{"compound": "ordered Ta₀.₅Nb₀.₅As₀.₅P₀.₅", "space_group": "Imm2, No. 44", "system": "-3.6% biaxial strain in the (010) plane", "method": "SCAN", "average volume per atom [Å3/atom]": 16}
{"compound": "Rb4PCl", "space_group": "P-6m2", "system": "at 2 GPa", "method": "PBEsol", "average volume per atom [Å3/atom]": 31}
{"compound": "SnGe2SiO8", "space_group": "Cmm2", "method": "LDA", "average volume per atom [Å3/atom]": 10}
{"compound": "wurtzite GaN", "space_group": "P63mc", "system": "+3% biaxial strain in the (11-20) plane", "method": "PBEsol", "average volume per atom [Å3/atom]": 12, "measured": "unstrained GaN (P63mc): volume 11.52 Å³/atom (diffraction)"}
{"compound": "IrCo₂Ni", "space_group": "P4/mmm, No. 123", "system": "at 16 GPa", "method": "MACE-MPA-0 (machine-learned potential)", "average volume per atom [Å3/atom]": 11}
{"compound": "hcp Ru", "space_group": "P63/mmc", "system": "-3.6% biaxial strain in the (11-20) plane", "method": "GFN1-xTB (tight binding)", "average volume per atom [Å3/atom]": 13, "measured": "unstrained Ru (P63/mmc): volume 13.57 Å³/atom (diffraction)"}
{"compound": "ordered VTa₀.₅Nb₀.₅O₄", "space_group": "Immm, No. 71", "system": "+1.6% uniaxial strain along [001]", "method": "PBE", "average volume per atom [Å3/atom]": 11}
{"compound": "Lu (lutetium)", "space_group": "P6₃/mmc, No. 194", "method": "MACE-MPA-0 (machine-learned potential)", "average volume per atom [Å3/atom]": 29, "measured": "volume 29.69 Å³/atom (diffraction)"}
{"compound": "Mg₂ZnO₃", "space_group": "P3̄m1, No. 164", "system": "-1% uniaxial strain along [0001]", "method": "PBEsol", "average volume per atom [Å3/atom]": 9}
{"compound": "CsKAgInCl6", "space_group": "P4/nmm", "method": "PET-OMat-S (machine-learned potential)", "average volume per atom [Å3/atom]": 31}
{"compound": "GeSe₂O₆", "space_group": "P2₁/c, No. 14", "method": "PBE", "average volume per atom [Å3/atom]": 15}
{"compound": "WMoO6", "space_group": "Amm2", "method": "PET-MAD-S 1.6 (machine-learned potential)", "average volume per atom [Å3/atom]": 14}
{"compound": "ordered ZrGe₀.₅Si₁.₅", "space_group": "C2, No. 5", "method": "r2SCAN", "average volume per atom [Å3/atom]": 17}
{"compound": "rock-salt niobium mononitride", "method": "MACE-MPA-0 (machine-learned potential)", "average volume per atom [Å3/atom]": 11, "measured": "volume 10.50 Å³/atom (diffraction)"}
{"compound": "CdZn₂Te₃", "space_group": "P3m1, No. 156", "method": "Stillinger-Weber (force field)", "average volume per atom [Å3/atom]": 30}
{"compound": "Sr₂PbNbO₆", "space_group": "P4mm, No. 99", "method": "r2SCAN", "average volume per atom [Å3/atom]": 15}
{"compound": "LaScHf₂O₇", "space_group": "C2, No. 5", "system": "+1.6% uniaxial strain along [010]", "method": "PBEsol", "average volume per atom [Å3/atom]": 16}
{"compound": "Sr₂ZrSnO₆", "space_group": "I4/m, No. 87", "system": "-0.8% biaxial strain in the (100) plane", "method": "MACE-MPA-0 (machine-learned potential)", "average volume per atom [Å3/atom]": 14}
{"compound": "Hf2V", "space_group": "P-3m1", "system": "+1% biaxial strain in the (0001) plane", "method": "SevenNet-0 (machine-learned potential)", "remark": "doubtful: it relaxed to a cell whose proportions differ from the given one's by over 8%", "average volume per atom [Å3/atom]": 20}
{"compound": "CaPbHfTiO₆", "space_group": "I4̄, No. 82", "system": "+1% biaxial strain in the (110) plane", "method": "PET-MAD-S 1.6+D3(BJ) (machine-learned potential)", "average volume per atom [Å3/atom]": 13}
{"compound": "sidorenkite (Na₃MnCPO₇)", "system": "-0.8% uniaxial strain along [010]", "method": "MACE-MPA-0 (machine-learned potential)", "average volume per atom [Å3/atom]": 13, "measured": "unstrained Na3MnCPO7 (P21/m): volume 12.04 Å³/atom (diffraction)"}
{"compound": "SnSi3Ge4", "space_group": "Pmm2", "system": "+2% biaxial strain in the (001) plane", "method": "GFN1-xTB (tight binding)", "average volume per atom [Å3/atom]": 25}
{"compound": "HfF₄ (hafnium(IV) fluoride)", "space_group": "P2/c, No. 13", "method": "PBE+D3(BJ)", "average volume per atom [Å3/atom]": 12, "measured": "HfF4 (C2/c): volume 11.89 Å³/atom (diffraction)"}
{"compound": "Hg₂AsBr", "space_group": "P3m1, No. 156", "method": "PET-OMat-S (machine-learned potential)", "average volume per atom [Å3/atom]": 34}